Calculated properties

At the Boltzmann equation in r²SCAN+U level, Ni3Ca2O8 (C2/m) shows an off-diagonal share of the phonon thermal conductivity at 300 K in an r2SCAN+U BTE calculation of 1.00 %, a lattice thermal conductivity anisotropy κ_max/κ_min at 300 K (r2SCAN+U, BTE) of 1.59, a lowest directional κL at 300 K (r2SCAN+U, phonon BTE) of 14.81 W/mK, a mean relative phonon linewidth at 300 K (BTE, r2SCAN+U) of 0.60 % and an average lattice thermal conductivity at 300 K (r2SCAN+U) of 19.8 W/mK. At the r²SCAN+U level, monoclinic FeNbO4 (P2/c) shows a bulk modulus B of 202 GPa. At the r2SCAN level, Co3Sn4Ge3 (Im-3m) shows a bulk modulus B of 111 GPa. According to anisotropic Eliashberg theory in r²SCAN, InZr3 (Pm-3m) has an anisotropic Eliashberg Tc (r2SCAN) of 0.5 K. At the r²SCAN+rVV10 level, Al2MgTe4(103) surface (I-42m) shows a γ_surf of 0.5 J m-2. Measurements on Tl3AsSe3 (R3m) find a volume of 28.50 Å³/atom (diffraction). According to r²SCAN+rVV10, Tl3AsSe3 (R3m) has a volume per atom of 30 Å³/atom. According to r²SCAN+U, NbCr2Y4SbO14 (C2/m) has a degree of cancellation of the positive thermal expansivity contribution by negative-γ phonon modes at T = 300 K (Hubbard-corrected r2SCAN) of 0.00 %. At the r²SCAN, from the optical spectrum level, Au5PdSc4 (P4/mmm) shows a free-carrier plasma frequency ωp of 4.39 eV. According to r²SCAN+rVV10, In3AsS3 (Cm) has a bulk modulus B of 32 GPa. At the phonons at Γ and the response to a field (r²SCAN) level, wurtzite BeTe (P6_3mc) (temperature: 900, bands: hse06, carriers: electrons, doping: 19) shows an ε_static as supplied to AMSET of 8.0 and an effective polar-mode energy Epo of 61 meV. According to r²SCAN+DMFT at 600 K with no U on the anions, TaTiO4 (Pc) (double counting: following, bands: r2scan, kelvin: 600, wavelength: 633) has a reflectivity at 633 nm (DMFT) of 15 %, a DMFT absorption coefficient at 633 nm of 5.8 per μm, a DMFT absorption onset (α = 5 μm⁻¹) in the insulating state of 1.6 eV and a DMFT-calculated solar absorptivity of the insulator at a film thickness of 200 nm of 57 %. According to r2SCAN, CaB3C (P4/mbm) has a total magnetic moment per atom of 0.0 μB/atom. Experimentally, Ta2O5 (phase not stated) has a thermal conductivity of 0.2 W/(m K) (thin film coating, photothermal displacement). According to r2SCAN, Ta2O5 (Pmmn) (temperature: 300) has a phonon thermal conductivity κph in the direction where it is highest, from the Boltzmann equation with r2SCAN at 300 K of 17.25 W/mK, an average lattice thermal conductivity κL at 300 K without isotope scattering (Boltzmann transport equation, r2SCAN) of 10.50 W/mK, a fractional four-phonon contribution to the inverse lifetime of heat-carrying phonons at 300 K from Boltzmann transport theory at the r2SCAN level of 10.6 %, a phonon MFP at 50% of cumulative κL at 300 K from the Boltzmann transport equation with r2SCAN of 14.9 nm, a r2SCAN phonon thermal conductivity in the a direction at 300 K from Boltzmann transport theory of 4.82 W/mK and a phonon thermal conductivity along b at 300 K from r²SCAN Boltzmann transport calculations of 9.38 W/mK. At the r2SCAN level, Sc3ZrNb2N6 (Cmcm) shows a crystal density of 6.19 g/cm3, an energy of cohesion of 6.86 eV/atom and a density of states at the Fermi level of 0.294 per eV per atom. At the Boltzmann equation in PET-MAD, on a structure that the potential relaxed and DFT didn't level, InGaO3 (P63/mmc) (temperature: 300, grain: 20) shows a mean lattice thermal conductivity κL at 300 K (BTE, machine learning potential) of 22.40 W/mK, a largest eigenvalue of the κl tensor at 300 K (MLIP + BTE) of 24.57 W/mK, a lowest directional lattice thermal conductivity at 300 K from the Boltzmann transport equation with a machine-learning interatomic potential of 18.06 W/mK, a κL anisotropy (max/min) at 300 K from the phonon BTE with an ML potential of 1.36, a MLIP-BTE average κ_lat at 300 K with no isotope scattering of 22.54 W/mK and an average phonon linewidth as a percentage of frequency at 300 K from a BTE calculation with a machine learning potential (MLP) of 1.57 %. According to r²SCAN, from the optical spectrum, Co2AlSi (Fm-3m) has a free-carrier plasma frequency ωp of 5.75 eV.